compound & symmetry & case & measured & functional & remark & result \\
\hline
O6 Ru1 Sc1 Sr2 & R-3 & neutral point defect Sc_{Sr}, 30-atom cell & - & HSE06 & not the ground state; doubtful & calculated maximum gap around the Fermi energy 1.488 eV \\
O4 V1 Y1 & I41/amd & point defect Cr_{Y}, 1 in 8 & undoped O4 V1 Y1 (I41/amd): band gap = 3.8 eV & r²SCAN & - & calculated maximum gap around the Fermi energy 2.461 eV; calculated HOMO-LUMO gap 2.461 eV \\
Ba2SiS4 & Ama2 & neutral S-on-Si antisite, 28-atom cell & - & WC & - & calculated maximum gap around the Fermi energy 1.464 eV; calculated HOMO-LUMO gap 1.464 eV \\
Au1 I2 Rb3 & I4/mmm & neutral point defect V_{Rb} (next to 4 Au and 2 I), 30-atom cell & - & HSE06 & - & calculated maximum gap around the Fermi energy 2.070 eV; calculated HOMO-LUMO gap 0.000 eV; net spin magnetic moment per cell 1 μ_B; maximum site-projected spin moment 0.078 μ_B \\
Al8 N7 P1 & Cm & point defect Si_{N} (site 1 of 7), 1 in 14 & - & HSEsol & - & calculated maximum gap around the Fermi energy 0.696 eV; calculated HOMO-LUMO gap 0.696 eV; net spin magnetic moment per cell 1 μ_B; maximum site-projected spin moment 0.176 μ_B \\
zinc blende ZnSe & - & point defect Mn_{Zn}, 1 in 16 & undoped ZnSe (cubic, F-43m): band gap = 2.6 eV & HSE06 & - & calculated maximum gap around the Fermi energy 2.241 eV; calculated HOMO-LUMO gap 2.241 eV; net spin magnetic moment per cell 5 μ_B; maximum site-projected spin moment 4.529 μ_B \\
CaYAuSeTe2 & Cmcm & - & - & HSE06 & - & calculated maximum gap around the Fermi energy 1.349 eV; calculated HOMO-LUMO gap 1.349 eV \\
LiVN2 & I-42d & neutral V-on-Li antisite, 40-atom cell & - & DD-RSH-CAM & doubtful: the moment doesn't fit the electron count, so bands are partly filled on this k-mesh & calculated maximum gap around the Fermi energy 1.011 eV; calculated HOMO-LUMO gap 0.000 eV; net spin magnetic moment per cell 3.75 μ_B; maximum site-projected spin moment 1.951 μ_B \\
Al1 As7 Ga4 In2 & R3m & - & - & evGW0@r2SCAN & - & calculated maximum gap around the Fermi energy 0.951 eV; calculated HOMO-LUMO gap 0.951 eV \\
Br2 F1 Ge1 Rb1 & P21/m & - & - & HSE06 & - & calculated maximum gap around the Fermi energy 4.441 eV; calculated HOMO-LUMO gap 4.441 eV \\
Ga7Te10 & R32 & Pd substituting for Te (site 5 of 5), 1 in 20 & - & HSE06 & - & calculated maximum gap around the Fermi energy 1.125 eV; calculated HOMO-LUMO gap 1.125 eV \\
CaGeTe2 & Pm & B substituting for Ge, 1 in 8 & - & PBEsol & - & calculated maximum gap around the Fermi energy 0.826 eV; calculated HOMO-LUMO gap 0.000 eV \\
Ca1 Cu2 O4 & Pmna & point defect S_{O} (site 1 of 2), 1 in 16 & - & LDA & - & calculated maximum gap around the Fermi energy 0.695 eV; calculated HOMO-LUMO gap 0.695 eV \\
3R beta-CuCNS & - & point defect Te_{Cu}, 1 in 8 & undoped CuCNS (beta, hexagonal (rhombohedral), R3m): band gap = 3.6 eV (powder, UV-visible absorption) & GW (G0W0 from r2SCAN) & - & calculated maximum gap around the Fermi energy 1.301 eV; calculated HOMO-LUMO gap 0.964 eV \\
SrMgZn2F8 & Cmmm & - & - & r²SCAN & - & calculated maximum gap around the Fermi energy 5.528 eV; calculated HOMO-LUMO gap 5.528 eV \\
P2 S6 Th1 & P42/m & neutral point defect V_{P}, 36-atom cell & - & PBEsol0 & - & calculated maximum gap around the Fermi energy 2.498 eV; calculated HOMO-LUMO gap 2.498 eV; net spin magnetic moment per cell 1 μ_B; maximum site-projected spin moment 0.269 μ_B \\
O1 Sb2 Sr2 Zn2 & P63/mmc & - & - & PBEsol+D3 & - & calculated maximum gap around the Fermi energy 0.723 eV; calculated HOMO-LUMO gap 0.723 eV \\
Ag1 La1 S2 Sr1 Te1 & Cmcm & neutral point defect S_{Ag}, 36-atom cell & - & r2SCAN0 & - & calculated maximum gap around the Fermi energy 1.381 eV; net spin magnetic moment per cell 1 μ_B; maximum site-projected spin moment 0.229 μ_B \\
Au1 Ba1 S3 Sc1 & Cmcm & point defect Zn_{Au}, 1 in 6 & - & r2SCAN+D3(BJ)+SOC & - & calculated maximum gap around the Fermi energy 1.565 eV; calculated HOMO-LUMO gap 0.000 eV \\
ordered BiOBr0.5I0.5 & - & neutral point defect V_{Bi} (site 1 of 2) in a sheet, 24-atom cell & - & PBEsol & - & calculated maximum gap around the Fermi energy 2.232 eV; calculated HOMO-LUMO gap 0.000 eV \\
ordered CuGa0.5Al0.5Te2 & I-42m & point defect Cd_{Cu}, 1 in 8 & CuGa0.5Al0.5Te2 (alloy, I-42d): band gap = 1.65 eV (film, optical absorption) & HSE06 & - & calculated maximum gap around the Fermi energy 0.903 eV; calculated HOMO-LUMO gap 0.000 eV \\
orthorhombic CuGeO3 & - & point defect Pt_{Cu}, 1 in 6 & undoped CuGeO3 (Pmma): optical gap = 3.5 eV (roughly, at an unstated temperature, from the absorption edge) & r2SCAN+rVV10 & not the ground state; doubtful & calculated maximum gap around the Fermi energy 0.789 eV; calculated HOMO-LUMO gap 0.789 eV \\
ordered Ga0.875Al0.125P0.25As0.75 & R3m & point defect In_{Ga} (site 4 of 7), 1 in 21 & - & HSE06 & - & calculated maximum gap around the Fermi energy 1.686 eV; calculated HOMO-LUMO gap 1.686 eV \\
InGa2AlSb4 & I-42m & - & - & DD-RSH-CAM & - & calculated maximum gap around the Fermi energy 0.773 eV; calculated HOMO-LUMO gap 0.773 eV \\
wolframite-type GaTaO4 & - & point defect P_{O} (next to 1 Ga and 2 Ta), 1 in 16 & undoped GaTaO4 (P2/c): band gap = 4.61 eV (powder, diffuse reflectance) & HSE06 & - & calculated maximum gap around the Fermi energy 1.567 eV; calculated HOMO-LUMO gap 1.098 eV; net spin magnetic moment per cell 1 μ_B; maximum site-projected spin moment 0.168 μ_B \\
ordered In0.25Ga0.5Al0.25P & P3m1 & - & - & HSE12s & - & calculated maximum gap around the Fermi energy 1.881 eV; calculated HOMO-LUMO gap 1.881 eV \\
ordered Cd0.875Zn0.125S & Imm2 & - & - & revM06 & - & calculated maximum gap around the Fermi energy 2.834 eV; calculated HOMO-LUMO gap 2.834 eV \\
O8 P2 Sr1 Zr1 & P-1 & point defect Se_{O} (site 7 of 8), 1 in 32 & - & PBEsol & doubtful: the cell isn't fully relaxed & calculated maximum gap around the Fermi energy 3.138 eV; calculated HOMO-LUMO gap 3.138 eV \\
O4 Rh1 Ta1 & P2/c & neutral point defect V_{O} (next to 1 Rh and 2 Ta), 48-atom cell & - & AM05 & - & calculated maximum gap around the Fermi energy 0.431 eV; calculated HOMO-LUMO gap 0.431 eV \\
Cd1 Cs1 Cu1 Se2 & C2/m & neutral point defect V_{Cd}, 30-atom cell & - & PBEsol & - & calculated maximum gap around the Fermi energy 0.985 eV; calculated HOMO-LUMO gap 0.985 eV \\
K1 Nb1 O3 & Pm & - & - & HSE06 & - & calculated maximum gap around the Fermi energy 3.615 eV; calculated HOMO-LUMO gap 3.615 eV \\
α-Si3N4 & - & point defect Te_{Si} (site 2 of 2), 1 in 12 & undoped Si3N4 (P31c): optical gap = 5.6 eV (powder, diffuse reflectance edge) & HSE06 & - & calculated maximum gap around the Fermi energy 3.102 eV; calculated HOMO-LUMO gap 3.102 eV \\